compound & space group & case & theory & remark & result & lab value \\
\hline
cubic CoRuHfSc(110) & F-43m, no. 216 & 6.7 Å film & HISS+SOC & - & calculated electronic band gap 0.00 eV & - \\
hexagonal PdScSi & P-6m2, no. 187 & - & r2SCAN & - & V/N 16.6 Å3/atom & - \\
tetragonal Pt$_8$Zr & I4/mmm, no. 139 & - & N12 & - & density of electronic states g(E) within roughly 0.4 eV on either side of the Fermi level 0.871 states/eV per atom & - \\
rhombohedral AlPdSrBa & R3m, no. 160 & neutral Al antisite on the Pd site (AlPd), 28-atom cell, from the pure elements & HSE06 & doubtful: it includes the strain energy of another functional's geometry & E$_{form}$ 1.28 eV & - \\
monoclinic Ga$_4$Al$_2$Te$_3$S$_3$ & Cm, no. 8 & - & PET-OMat-S+D3(BJ) (machine-learned potential) & - & V/N 25.1 Å3/atom & - \\
rhombohedral RuLa$_2$SrO$_6$ & R-3, no. 148 & neutral O vacancy (VO), 30-atom cell, from the pure elements & PBEsol & - & E$_{form}$ 4.48 eV & - \\
orthorhombic CrHf$_2$N$_3$(001) & Immm, no. 71 & 18.4 Å film & PBEsol & - & total magnetic moment per atom 0.45 μB/atom & - \\
Cu2ZnO4 & R3m & Al substituting for Zn (6-fold site), 1 in 4 & LDA & doubtful: it includes the strain energy of another functional's geometry & substitution energy E$_{sub}$ -5.31 eV & - \\
orthorhombic Pd$_2$FeSe$_2$ & Ibam, no. 72 & - & PBEsol & - & cell parameter a 5.856 Å; length of lattice vector b 10.43 Å; unit-cell edge length c 5.008 Å; density 9.264 g/cm^3; average nearest-neighbour interatomic distance 2.362 Å; mean Se–neighbor distance (7 nearest neighbors) 2.566 Å & a = 5.96, b = 10.576, c = 5.078 Å (single crystal, 295 K, single-crystal X-ray diffraction, on the paper's own axes) \\
In$_2$Si$_2$TeS$_5$ & - & 2D form & HSE06 & - & average nearest-neighbour interatomic distance 2.272 Å; separation of the outermost nuclei along the surface normal 3.669 Å; cell parameter a 6.415 Å; length of lattice vector b 10.91 Å; ⟨d$_{NN}$⟩ for Te 2.482 Å; ⟨d$_{NN}$⟩ for S 2.135 Å & - \\
Pt5Ag & Cmmm & - & r2SCAN & - & density of electronic states g(E) within roughly 0.2 eV on either side of the Fermi level 1.023 states/eV per atom & - \\
rhombohedral SnGe$_3$Si$_2$N$_8$ & R-3m, no. 166 & Ga dopant on a Si site (GaSi), 1 in 4 & HSE06 & doubtful: it includes the strain energy of another functional's geometry & substitution energy E$_{sub}$ 2.90 eV & - \\
orthorhombic Al$_4$FeLa & Pmma, no. 51 & - & r2SCAN & - & E$_f$ -0.37 eV per atom & - \\
orthorhombic CrZnScO$_4$ & Imma, no. 74 & neutral Sc vacancy (VSc), 28-atom cell & r²SCAN+rVV10 & - & calculated maximum bandgap in the neighbourhood of the Fermi energy 1.455 eV; calculated energy of the lowest unoccupied state relative to the highest occupied state 0.000 eV & - \\
In3Ga4AlN8 & P3m1 & - & r²SCAN50 & - & calculated maximum bandgap in the neighbourhood of the Fermi energy 4.009 eV; calculated energy of the lowest unoccupied state relative to the highest occupied state 4.009 eV & - \\
trigonal MgBa$_2$F$_6$(10-10) & P-3m1, no. 164 & 5.0 Å film & PBEsol & - & surface energy per unit area 0.68 J/m^2 & - \\
monoclinic Re$_2$Mo$_3$S$_{10}$ & Cm, no. 8 & 2D form, 2 layers & r²SCAN+D3(BJ) & - & average nearest-neighbour interatomic distance 2.381 Å; separation of the outermost nuclei along the surface normal 9.352 Å; avg. interlayer spacing 6.140 Å & - \\
tetragonal CoIrSrB$_2$(100) & I-4m2, no. 119 & 7.5 Å film & HSE12s & doubtful: it includes the strain energy of another functional's geometry & surface energy per unit area 2.11 J/m^2 & - \\
filled skutterudite Os$_4$BaSb$_{12}$ & - & neutral Sb vacancy (VSb), 34-atom cell & HSE12 & - & density of electronic states g(E) within roughly 0.4 eV on either side of the Fermi level 0.383 states/eV per atom & - \\
orthorhombic ZnCu$_2$GeS$_2$Te$_2$ & Fmm2, no. 42 & - & HSE06 & - & density of electronic states g(E) within roughly 0.4 eV on either side of the Fermi level 0.023 states/eV per atom & - \\
tetragonal BPSe$_4$ & I-4, no. 82 & neutral P self-interstitial (P$_{i}$), 30-atom cell & r2SCAN & - & maximum host-atom displacement 1.126 Å & - \\
LaNbO4 & Cmc21 & (010) surface, 14.6 Å film & r²SCAN+D3(BJ) & - & ionization potential (IP) 6.57 eV & - \\
BaNiGa2 & P21/m & - & LDA & - & density of electronic states g(E) within roughly 0.4 eV on either side of the Fermi level 0.598 states/eV per atom & - \\
PdPtCu$_{2}$O$_{4}$ & P2/m & - & RPA@r²SCAN & - & energy relative to the composition-weighted average of PtCuO$_2$ and PdCuO$_2$ in their R-3m forms -7.815 meV atom⁻¹ & - \\